First-principles data

PBEsol gives TiPt$_2$Cu (110) [P4/mmm] (slab thickness = 6.8 Å) an electronic density of states near the Fermi level (within about 0.2 eV) of 0.435 states/eV per atom.
r2SCAN gives a neutral Va$_{Sr}$ center (11-fold site) in Sr$_6$ZnBi$_2$ [P31m] (calculated in a cell of 27 atoms) (remark: doubtful: the average over energy may be far from the value at the Fermi level itself, and can even change the other way) an electronic density of states near the Fermi level (within about 0.4 eV) of 0.378 states/eV per atom.
AM05 predicts that a Mn$_{Ti}$ center in TiTaCr$_4$ [F$\bar{4}$3m] (substitution level 1/4) (remark: doubtful: it includes the strain energy of another functional's geometry) has a substitution energy of 1.4 eV.
Experiment gives YTaO4 (phase not stated) an optical gap of 5.1 eV (undoped, absorption and luminescence spectra). HSE06 gives YTaO$_4$ (110) [Pmn2$_1$] (slab thickness = 9.7 Å) (remark: doubtful: the cells may differ in a second way, such as a distortion that only some of them made, so their differences needn't come from the stated change) a calculated VBM–CBM gap of 4.7 eV.
r²SCAN+D3(BJ)-ATM predicts that a neutral Va$_{Ti}$ center (next to 9 Al and 3 Ti) in Ti$_4$NbAl$_5$ [Cm] (supercell size: 30 atoms, reference: pure elements) has an E$_f$ of 2.2 eV.
PBEsol predicts that RuCoGaGe [F$\bar{4}$3m] has a softest optical mode frequency at q = 0 (negative if unstable) of 186.3 cm-1.
MS0 gives a neutral In vacancy in In4GaNAs4 [I-4] (30-atom cell, from the pure elements) (remark: doubtful: it includes the strain energy of another functional's geometry) an E$_f$ of 4.0 eV.
HSEsol predicts that InMnF$_3$ (100) [Ama2] (slab thickness = 4.1 Å) (remark: not the ground state; doubtful: it includes the strain energy of another functional's geometry) has a surface energy σ of 0.2 J/m².
optPBE-vdW predicts that Ag$_7$Cu (100) [Cmmm] (slab thickness = 11.7 Å) has an electronic density of states near the Fermi level (within about 0.2 eV) of 0.269 states/eV per atom.
LDA predicts that cation-ordered rocksalt Li$_3$NbO$_4$ (remark: doubtful: it includes the strain energy of another functional's geometry) has a formation enthalpy of -2.9 eV atom⁻¹.
SOGGA gives a thin (100)-oriented layer of CoAu$_2$Zn$_5$ (approximately 8 Å thick, indexed in the ordered unit cell, with Ag on the outermost Au sites) a vacuum work function of 4.4 eV.
PBEsol predicts that Ti$_5$Co$_4$Al (101) [P4/mmm] (slab thickness = 8.5 Å) has a vacuum work function of 4.1 eV.
r2SCAN predicts that a neutral Cu interstitial in NaSrCuF6 [P312] (27-atom cell, from the pure elements) (remark: doubtful) has an E$_f$ of -1.9 eV.
PBEsol predicts that a Pt$_{Ni}$ center in Hf$_2$NiAsP [P6$_3$/mmc] (substitution level 1/6) has a substitution energy of 0.5 eV.
EAM (force field) gives Au$_5$Ag$_4$Al [P4/mmm] (remark: doubtful: it relaxed to a cell whose proportions differ from the given one's by over 8%) a bulk modulus B of 132 GPa.
LDA gives a neutral Si$_{Cu}$ center (site 3 of 5) in Cu$_5$Si [Cm] (calculated in a cell of 36 atoms) an electronic density of states near the Fermi level (within about 0.4 eV) of 0.286 states/eV per atom.
vdW-DF-C09 gives Au$_2$Ag$_7$Ga$_2$ [C2/m] a calculated VBM–CBM gap of 0.0 eV.
HSE06 predicts that CoPt$_8$ (110) [I4/mmm] (slab thickness = 11.7 Å) has a calculated VBM–CBM gap of 0.0 eV.
SCAN+rVV10 gives Cs$_2$MgBr$_4$ [I4/mmm] a calculated E$_g$ (direct) of 4.579 eV.
PBEsol gives Rh$_5$Zn (101) [P4/mmm] (slab thickness = 13.1 Å) a surface energy σ of 2.6 J/m².
r²SCAN+D3(BJ) gives Sb substituting for Sn (next to 2 S and 4 Se) in HfSnSSe3 [P2/m] (1 in 4) a cell parameter a of 6.601 Å, a b-axis length of 3.728 Å, a lattice parameter c of 12.33 Å, a mean dopant-site bond length (CN = 6) of 2.685 Å and a relative change in volume per atom of 0.102 %.
rVV10 gives ScTl5S4 [C2/m] (remark: doubtful: the gap is so narrow that the bands may be inverted) a harmonic mean of the directional hole effective masses of 0.445 m_0.
PET-OMAD-S (machine-learned potential) predicts that a neutral La$_{Au}$ center (5-fold site) in LaAu$_2$Ge$_2$ [P4/nmm] (supercell size: 30 atoms, reference: pure elements) has an E$_f$ of 1.2 eV.
optB88-vdW predicts that Ba substituting for Ta in θ-TaN [P-6m2] (1 in 18) (remark: doubtful: it includes the strain energy of another functional's geometry) has a substitution energy of 8.4 eV.
SevenNet-l3i5 (machine-learned potential) predicts that a neutral Va$_{Si}$ center in TiNbSi$_2$As$_2$ [P4mm] (supercell size: 24 atoms, reference: pure elements) has an E$_f$ of 1.9 eV.
r2SCAN gives Ba$_3$Mg$_2$Zn [P4/mmm] an electronic density of states near the Fermi level (within about 0.2 eV) of 0.826 states/eV per atom.
LDA gives Li substituting for Au in Ti4AuC2As [P-6m2] (1 in 4) (remark: doubtful: it includes the strain energy of another functional's geometry) a substitution energy of 0.9 eV.
PBEsol gives a thin (001)-oriented layer of CdHfF$_6$ (roughly 8 angstroms thick) a calculated E$_g$ (direct) of 5.389 eV.
MACE-MPA-0 (machine-learned potential) predicts that PtNi$_2$ [C2/m] has a volume of 13 Å^3/atom.
HLE17 gives the (110) surface of In2HfCl2Br4 [C2/m] (11.7 Å film) a calculated E$_g$ (direct) of 2.937 eV.
r²SCAN+rVV10 gives In substituting for Ir in Ti3IrO [I4/mcm] (1 in 8) an electronic density of states near the Fermi level (within about 0.4 eV) of 0.792 states/eV per atom.
As measured, YNiGa2 (Cmcm) has a volume of 17.18 Å³/atom (diffraction). PBEsol predicts that YNiGa$_2$ [Cmcm] has a volume of 17 Å^3/atom.